DFT results

According to B3LYP, Lu substituting for Sc (site 2 of 2) in YSc4In3N8 (P2/m) (1 in 12) has a calculated largest energy gap near the Fermi level of 2.599 eV and a calculated highest occupied to lowest unoccupied eigenvalue gap of 2.599 eV.

At the MS-B86bl level, neutral Se on the S site (SeS) in orthorhombic Y₂SSe₂ (Immm) (35-atom simulation cell) shows a calculated largest energy gap near the Fermi level of 1.449 eV and a calculated highest occupied to lowest unoccupied eigenvalue gap of 1.449 eV.

According to HSE06+D3(BJ), a neutral Te-on-Sb antisite (site 2 of 3) in ScSbSeTe2 (P1) (30-atom cell) has a calculated largest energy gap near the Fermi level of 0.643 eV and a calculated highest occupied to lowest unoccupied eigenvalue gap of 0.000 eV.

At the DD-r2SCANH level, rhombohedral CdZn₃O₄ (R3̄m) shows a calculated largest energy gap near the Fermi level of 2.605 eV and a calculated highest occupied to lowest unoccupied eigenvalue gap of 2.605 eV. As measured, CdZn3O4 (alloy, P63mc) has a band gap of 2.46 eV (film, near-band-edge luminescence).